Calculated properties

Pt₃SeS₅ (space group P3m1); rVV10 (remark: doubtful: the gap is so narrow that the bands may be crossed or inverted); calculated lowest direct band-gap energy E_dir: 0.590 eV
tungsten trioxide (space group P4̄2₁m), (100) in-plane biaxial strain of -1.5%; DFT-HSE06; calculated bandgap energy: 2.75 eV [measured: WO3 (P21/c): band gap = 2.8 eV (n-type)]
BaSeO4 (space group I41/amd); DFT-HSE06; calculated bandgap energy: 5.95 eV
Ag₂B₂TeS₂Se (space group C2); DFT-r2SCAN; me*: 0.33 m_e
CaKI₂Br (space group P1), (001) in-plane biaxial strain of +3%; DFT-r2SCAN (remark: without LO-TO splitting); ω_max(Γ): 186 1/cm
Sr2GeO4 (space group I4/mmm), +1% biaxial strain in the (001) plane; RS-DDH; calculated bandgap energy: 5.36 eV
Pt₅CdP (space group P4/mmm); DFT (LDA); near-Fermi-level density of states (DOS, window half-width ≈ 0.2 eV): 0.440 states/eV per atom
RhV₂ (space group Fd3̄m), lattice parameters set to Fe₂Rh values; DFT-HSE06; min. optical phonon freq. at Γ (imag. as negative): 126.1 1/cm
rock-salt ScS (space group Fm-3m), -1.5% uniaxial strain along [001]; DFT-PBEsol; near-Fermi-level density of states (DOS, window half-width ≈ 0.2 eV): 0.496 states/eV per atom; mean Fermi speed: 7.612 10⁵ m/s; E_strain: 3.560 meV per atom; uniaxial stress σ (positive in tension): -4.531 GPa
cubic ZrO2 (space group Fm-3m); DFT-HSE06; calculated lowest direct band-gap energy E_dir: 5.423 eV [measured: ZrO2 (monoclinic, P21/c): smallest direct gap = 5.3 eV (electron energy loss spectroscopy)]
SnSSe (space group Pmn2₁); rev-vdW-DF2; average volume per atom: 25.2 Å³/atom
Na8Se3S (space group Pm-3m); DFT-PBEsol; me*: 0.24 m_e